Simulation summary

alpha-CsSnI₃, under uniaxial strain of +1.6% in the [001] direction; r²SCAN+SOC; mean atomic volume 49.3 Å³/atom; vs observed: unstrained CsSnI3 (Pnma): volume 43.59 Å³/atom (300 K, diffraction)
Be4TiV [F-43m], +2.4% biaxial strain in the (110) plane; CHGNet 0.3.0 (machine-learned potential); mean atomic volume 10.6 Å³/atom
K4CdP2 [R-3m], +3% uniaxial strain along [0001], other dimensions held; PBEsol; computed minimum vertical band gap 1.018 eV
Hg₂PBr [#156]; PET-OMAD-S (machine-learned potential); enthalpy of formation -0.02 eV/atom
Fe₂Cr₃CoO₈ [#8]; PBE+U; enthalpy of formation -1.99 eV/atom
NbZrTi₂Si₈ [#38]; LDA (remark: doubtful: it includes the strain energy of another functional's geometry); enthalpy of formation -0.65 eV/atom
rock-salt SnP [Fm-3m], -4.5% uniaxial strain along [001], other dimensions held; PBEsol (remark: doubtful); strain energy Es 29.25 meV atom⁻¹
Li2VNbO6 [R-3]; SevenNet-l3i5 (machine-learned potential) (remark: without LO-TO splitting); maximum zone-center phonon frequency (no LO-TO splitting) 813 cm⁻¹
Ti [#229], P = 2 GPa; PET-MAD-S 1.6 (machine-learned potential); mean atomic volume 17.0 Å³/atom; vs observed: Ti (Im-3m) at ambient pressure: volume 17.68 Å³/atom (298 K, diffraction)
hexagonal Na₃Sb; PBEsol; directionally averaged hole effective mass (harmonic mean) 0.190 mₑ
ScGe₂SbTe₅ [#156]; rVV10; elastic stiffness coefficient c33 66.03 GPa; elastic stiffness coefficient c44 25.90 GPa; directionally averaged hole effective mass (harmonic mean) 0.142 mₑ
TiSi [#65], +1.5% (001) biaxial strain; PBE; near-Fermi-level density of states (DOS, window half-width ≈ 0.2 eV) 0.594 states/eV per atom; strain energy Es 3.796 meV atom⁻¹; avg. in-plane stress (+ = tension) 2.895 GPa
hexagonal CdS; PBEsol+D3(BJ); mean atomic volume 23.8 Å³/atom; vs observed: volume 25.12 Å³/atom (diffraction)
Ga₃Al₂As₄Sb [#160]; PBE; wavenumber of the lowest-lying optical phonon at the Brillouin zone centre (negative if imaginary) 39.30 cm⁻¹
4H-SiC; HSE06; computed VBM–CBM gap 3.19 eV; vs observed: band gap 3.26 eV (4H polytype)
chrysoberyl-type BeCr₂O₄; r²SCAN; largest atomic spin magnetic moment 2.970 μB; vs observed: ordered moment 1.55 μB (for Cr, 4.2 K, Cr I site)